- LuIn₃Al₄O₁₂ (R3, #146): SevenNet-l3i5 (machine-learned potential) heat of formation -2.50 eV per atom
- NbSiC₂ (R3m, #160), (11-20)-oriented surface, 9.6 Å film: DFT-PBE WF 3.94 eV
- NiRuCuAl (F-43m), Pd substituting for Ni, 1 in 8: PET-OMat-S (machine-learned potential) substitution energy 0.10 eV
- Sr₂SeS (P4/mmm, #123), P at the Se position (PSe), 1 in 8: PET-OMat-S (machine-learned potential) substitution energy 2.58 eV
- Sn4As3 (R-3m), (10-11) surface, 3.5 Å film: DFT-PBEsol specific surface energy 0.65 J/m2
- TiNbCo₄ (F-43m, #216), neutral H interstitial (Hᵢ), 24-atom cell: DFT-r2SCAN mean density of states in a window of roughly ±0.4 eV centred on E_F 1.139 states/eV per atom, DOS spin polarization near E_F 2.32 %, largest on-site spin moment 1.549 Bohr magnetons
- GeSb2S2Te2 (R3m), sheet, 1 layer: rev-vdW-DF2 (remark: doubtful) ionisation energy 4.56 eV
- Nb2CN (R-3m), neutral C-on-N antisite, 28-atom cell: LAK mean density of states in a window of roughly ±0.4 eV centred on E_F 0.312 states/eV per atom
- SiGe₇ (Amm2, #38), neutral vacant Ge site (VGe) (site 2 of 5), 32-atom cell, Si-rich: MACE-MPA-0 (machine-learned potential) defect formation enthalpy ΔH_f 1.89 eV
- NaAs (P2₁2₁2₁, #19), (100)-oriented surface, 8.9 Å film: SevenNet-0 (machine-learned potential) specific surface energy 0.29 J/m2
- Sr (Im-3m): DFT-PBE Hill-averaged Poisson ratio 0.303 [measured: Sr (Fm-3m): Poisson's ratio = 0.284]
- magnesium monoxide, (110)-oriented surface, 22.5 Å film: HSE03 ionisation energy 5.60 eV [measured: MgO (Fm-3m): ionisation energy = 9.1 eV (UPS)]
- W₂As₃ (C2/m, #12), Si at the As position (SiAs) (site 2 of 3), 8.33% Si: revPBE mean density of states in a window of roughly ±0.4 eV centred on E_F 0.407 states/eV per atom
- GeSiO₄ (C222₁, #20), neutral vacant Si site (VSi), 24-atom cell: DFT-r2SCAN total spin magnetic moment of the cell 4 Bohr magnetons
- TaSiC2 (P63mc): PET-OMat-S (machine-learned potential) softest optical mode frequency at q = 0 (negative if unstable) 50.26 1/cm
- TiAl2 (Cmcm), (001) surface, 9.4 Å film: DFT (LDA) mean density of states in a window of roughly ±0.2 eV centred on E_F 0.821 states/eV per atom
- Au₂Ag₅PdIn₂ (Pm, #6): DFT-PBE (remark: doubtful: it includes the strain energy of another functional's geometry) heat of formation 0.00 eV per atom
- Ti₂VPt (Fm-3m, #225), neutral vacant Pt site (Va_Pt), 32-atom cell, from the pure elements: RPBE (remark: doubtful: it includes the strain energy of another functional's geometry) defect formation enthalpy ΔH_f 3.82 eV
- BaPd₂PAs (P4mm, #99): SCAN (remark: doubtful: it includes the strain energy of another functional's geometry) heat of formation -0.87 eV per atom
- BN (P-6m2): DFT (LDA) (remark: doubtful: it includes the strain energy of another functional's geometry) heat of formation -1.53 eV per atom [measured: BN (hexagonal, P63/mmc): formation enthalpy = -254.4 kJ/mol (298 K)]
- In3AlO6 (R3): DFT-PBE heat of formation -1.87 eV per atom
- CdHfO3 (R3c): DFT-PBE volume 13.1 Å³ per atom
- In2Ga2AlAs5 (Cm): SCAN computed lowest direct bandgap 0.769 eV
- zinc silicon nitride (R3m, #160), (11-20)-oriented surface, 9.2 Å film: vdW-DF-cx (remark: doubtful: it includes the strain energy of another functional's geometry) specific surface energy 1.52 J/m2
- Sc₃InGa₂N₆ (R3, #146): DFT-PBE D_calc 4.752 g/cm^3, mean NN distance 2.033 Å, a-axis length 5.972 Å, c 16.06 Å, mean interatomic distance between indium and its 4 nearest neighbouring atoms 2.204 Å, mean interatomic distance between gallium and its 4 nearest neighbouring atoms 2.006 Å
- PbSnSSe (R3m, #160), (11-20)-oriented surface, 8.5 Å film: DFT (LDA) electron affinity 3.68 eV
- RuRhAl2 (P4/mmm): PET-MAD-S 1.6 (machine-learned potential) VRH shear modulus G 118.9 GPa, isotropic Young's modulus in the Voigt–Reuss–Hill (VRH) scheme 297.3 GPa, energy of mixing ΔE_mix (reference states: RhAl and RuAl, both in space group Pm-3m) -49.79 meV/atom, Hill-averaged Poisson ratio 0.250, longitudinal wave velocity of the polycrystalline aggregate 6.645 km/s, isotropic aggregate V_S 3.835 km/s
- HfZr₂TiO₈ (C222, #21): DFT-PBEsol volume 13.4 Å³ per atom
- TaNb2C3 (Immm): MACE-MPA-0 (machine-learned potential) bulk modulus 351 GPa
- Mn₂ZrTiO₆ (R3, #146), neutral Mn antisite on the Ti site (MnTi), 40-atom cell, from the pure elements: DFT-PBEsol defect formation enthalpy ΔH_f 4.10 eV
- MoGeSi (Cmmm, #65), (100)-oriented surface, 9.3 Å film: RPBE (remark: doubtful: it includes the strain energy of another functional's geometry) specific surface energy 1.68 J/m2
- MgZnO₂ (P4/mmm, #123), (110)-oriented surface, 4.2 Å film: HSE03 computed lowest direct bandgap 3.898 eV [measured: MgZnO2 (alloy, P63mc): band gap = 4.5 eV (film)]